We ran r²SCAN on AcHgO6I (No. 149) and found that its cell parameter a is 5.644 Å, its c is 5.122 Å, its mass density is 7.644 g/cm3, its average nearest-neighbor distance ⟨dNN⟩ is 2.011 Å, its shortest center-to-vertex distance in the Ac coordination polyhedron is 2.535 Å and its maximum distance from Ac to its first-shell neighbors is 2.535 Å.
We ran r²SCAN on Cu2HgPbS4 (I-42m) (+2% biaxial strain in the (001) plane) and found that its cell parameter a is 5.740 Å, its c is 10.90 Å, its mass density is 6.132 g/cm3, its average nearest-neighbor distance ⟨dNN⟩ is 2.383 Å, its shortest center-to-vertex distance in the S coordination polyhedron is 2.313 Å and its maximum distance from S to its first-shell neighbors is 2.611 Å.
We ran r²SCAN on Ca2MgSnN (P4/mmm) and found that its cell parameter a is 5.058 Å, its c is 4.129 Å, its mass density is 3.728 g/cm3 and its average nearest-neighbor distance ⟨dNN⟩ is 2.490 Å.
When ScAu5 intermetallic (No. 189) is calculated with r²SCAN, the cell parameter a is 5.037 Å, the c is 4.883 Å, the mass density is 15.94 g/cm3 and the average nearest-neighbor distance ⟨dNN⟩ is 2.882 Å.
We ran r²SCAN on scandium zirconium indium nitride (Sc2ZrInN) (No. 123) and found that its cell parameter a is 4.452 Å, its c is 4.502 Å, its mass density is 5.768 g/cm3, its average nearest-neighbor distance ⟨dNN⟩ is 2.415 Å and its mean bond length at the N site for 6-fold coordination is 2.234 Å.
When tantalum silicide (TaSi) (No. 62) is calculated with r²SCAN, the cell parameter a is 6.404 Å, the lattice parameter b is 3.823 Å, the c is 4.952 Å, the mass density is 11.45 g/cm3, the average nearest-neighbor distance ⟨dNN⟩ is 2.494 Å and the shortest center-to-vertex distance in the Ta coordination polyhedron is 2.576 Å.
When PdAu3 intermetallic (No. 69) is calculated with r²SCAN, the cell parameter a is 5.773 Å, the lattice parameter b is 5.815 Å, the c is 8.014 Å, the mass density is 17.21 g/cm3, the average nearest-neighbor distance ⟨dNN⟩ is 2.865 Å and the mean bond length at the Au site for 12-fold coordination is 2.876 Å.
We ran r²SCAN on ordered Sn0.125Si0.875 (No. 25) and found that its cell parameter a is 3.937 Å, its lattice parameter b is 7.892 Å, its c is 5.579 Å, its mass density is 3.021 g/cm3, its average nearest-neighbor distance ⟨dNN⟩ is 2.381 Å and its shortest center-to-vertex distance in the Sn coordination polyhedron is 2.538 Å.
We ran r²SCAN on pyrite-type GeN2 (at 15 GPa) and found that its cell parameter a is 4.603 Å, its mass density is 6.855 g/cm3, its average nearest-neighbor distance ⟨dNN⟩ is 1.619 Å, its shortest center-to-vertex distance in the Ge coordination polyhedron is 1.975 Å, its maximum distance from Ge to its first-shell neighbors is 1.975 Å and its relative change in volume ΔV/V0 is -4.753 %. Experimentally, GeN2 (Pa-3) at ambient pressure has a = 4.67 Å.
When post-perovskite CaSnO3 is calculated with r²SCAN, the cell parameter a is 3.124 Å, the lattice parameter b is 10.35 Å, the c is 7.534 Å, the mass density is 5.638 g/cm3 and the average nearest-neighbor distance ⟨dNN⟩ is 2.124 Å. In the lab, CaSnO3 (perovskite type, Pnma) shows a density of 5.572 g/cm³ (X-ray cell volume).
When Al2Te3 (Cm) is calculated with GGA-PBEsol, the cell parameter a is 7.313 Å, the lattice parameter b is 12.50 Å, the c is 4.149 Å, the mass density is 4.643 g/cm3, the average nearest-neighbor distance ⟨dNN⟩ is 2.595 Å and the mean bond length at the Al site for 4-fold coordination is 2.638 Å. Experiment gives Al2Te3 (hexagonal) a density of 4.5 g/cm³ (298 K).
When silver copper gallium arsenide (Ag4CuGaAs) (No. 123) is calculated with r²SCAN (remark: doubtful: the k-mesh, or the interpolation on it, may be too coarse), the cell parameter a is 4.239 Å and the c is 6.800 Å.
We ran r²SCAN on tin telluride (SnTe) (No. 194) and found that its cell parameter a is 4.403 Å, its c is 7.854 Å, its mass density is 6.205 g/cm3, its average nearest-neighbor distance ⟨dNN⟩ is 3.212 Å and its mean bond length at the Sn site for 6-fold coordination is 3.212 Å. As measured, SnTe (NaCl structure, Fm-3m) has a density of 6.51 g/cm³.
We ran r²SCAN on Y2Ni2CSi2 (No. 12) (at 1.5 GPa) and found that its cell parameter a is 10.77 Å, its lattice parameter b is 3.888 Å, its c is 6.758 Å, its mass density is 5.643 g/cm3, its average nearest-neighbor distance ⟨dNN⟩ is 2.155 Å and its average distance from the Ni site to its first coordination shell is 1.812 Å.
When AgAlS2 (P3m1) (-0.8% biaxial strain in the (11-20) plane) is calculated with HSE, the cell parameter a is 3.501 Å, the c is 6.799 Å, the mass density is 4.545 g/cm3, the average nearest-neighbor distance ⟨dNN⟩ is 2.394 Å, the shortest center-to-vertex distance in the Al coordination polyhedron is 2.362 Å and the maximum distance from Al to its first-shell neighbors is 2.466 Å. When unstrained AgAlS2 (chalcopyrite, I-42d) is measured, the density is 3.94 g/cm³. When unstrained AgAlS2 (P3m1) is measured, a = 3.5, c = 6.84 Å (diffraction).
When AlB2N3 (No. 8) (at 5 GPa) is calculated with r²SCAN+rVV10, the cell parameter a is 5.637 Å, the lattice parameter b is 2.618 Å, the c is 6.934 Å, the mass density is 2.999 g/cm3, the average nearest-neighbor distance ⟨dNN⟩ is 1.528 Å and the shortest center-to-vertex distance in the B coordination polyhedron is 1.467 Å.
We ran r²SCAN on molybdenum nitride (MoN2) (No. 194) (at 7.5 GPa) and found that its cell parameter a is 2.890 Å, its c is 7.696 Å, its mass density is 7.396 g/cm3, its average nearest-neighbor distance ⟨dNN⟩ is 1.608 Å, its shortest center-to-vertex distance in the Mo coordination polyhedron is 2.077 Å and its maximum distance from Mo to its first-shell neighbors is 2.077 Å.
We ran r²SCAN on Pd5Zn (Cmmm) and found that its cell parameter a is 3.826 Å, its lattice parameter b is 11.65 Å, its c is 3.936 Å, its mass density is 11.30 g/cm3 and its average nearest-neighbor distance ⟨dNN⟩ is 2.705 Å.
We ran r²SCAN on β-PdCu and found that its cell parameter a is 2.980 Å, its mass density is 10.66 g/cm3 and its average nearest-neighbor distance ⟨dNN⟩ is 2.581 Å. In experiments on PdCu (Pm-3m), a = 2.96 Å (β, cP2).
When rubidium gold iodide (Rb5AuI4) (No. 139) (+0.5% (001) biaxial strain) is calculated with r²SCAN, the cell parameter a is 5.213 Å, the c is 36.56 Å, the mass density is 3.784 g/cm3, the average nearest-neighbor distance ⟨dNN⟩ is 3.624 Å, the shortest center-to-vertex distance in the I coordination polyhedron is 3.624 Å and the maximum distance from I to its first-shell neighbors is 3.727 Å.
When CdSiN2 (No. 122) (at 10 GPa) is calculated with r²SCAN, the cell parameter a is 4.742 Å, the c is 7.982 Å, the mass density is 6.236 g/cm3, the average nearest-neighbor distance ⟨dNN⟩ is 1.853 Å, the shortest center-to-vertex distance in the N coordination polyhedron is 1.724 Å and the maximum distance from N to its first-shell neighbors is 1.724 Å.
We ran r²SCAN on D019 Fe3Sn (No. 194) and found that its cell parameter a is 5.484 Å, its c is 4.353 Å, its mass density is 8.385 g/cm3, its average nearest-neighbor distance ⟨dNN⟩ is 2.545 Å, its shortest center-to-vertex distance in the Sn coordination polyhedron is 2.746 Å and its maximum distance from Sn to its first-shell neighbors is 2.784 Å. Experiment gives Fe3Sn (P63/mmc) a = 5.463, c = 4.355 Å (powder X-ray diffraction).
When zirconium titanium tin selenide (ZrTiSnSe6) (No. 156) (+1% [0001] uniaxial strain) is calculated with HSE06+D3, the cell parameter a is 3.716 Å, the c is 18.99 Å, the mass density is 5.350 g/cm3, the average nearest-neighbor distance ⟨dNN⟩ is 2.643 Å, the shortest center-to-vertex distance in the Se coordination polyhedron is 2.583 Å and the maximum distance from Se to its first-shell neighbors is 2.674 Å.
We ran GGA-PBEsol on Na2Mg2AsBi (No. 99) and found that its cell parameter a is 4.532 Å, its c is 7.476 Å, its mass density is 4.094 g/cm3 and its average nearest-neighbor distance ⟨dNN⟩ is 2.883 Å.